Simulation summary

hcp Ni [P63/mmc] (-1.5% biaxial strain in the (0001) plane) was studied in revPBE, where its density of states within about 0.2 eV of the Fermi energy equals 1.962 states/eV per atom, its spin polarisation near the Fermi level equals -83.17 %, its largest local magnetic moment (spin contribution) equals 0.663 Bohr magnetons, its strain energy equals 8.617 meV/atom and its average in-plane stress (σxx + σyy)/2 (tensile > 0) equals -8.172 GPa. When unstrained Ni (Fm-3m) is measured, the ordered moment is 0.62 μB (for Ni, neutron scattering).

Within r²SCAN, ReWSTe₃ [P3m1] is found to have a density of states within about 0.2 eV of the Fermi energy of 0.489 states/eV per atom.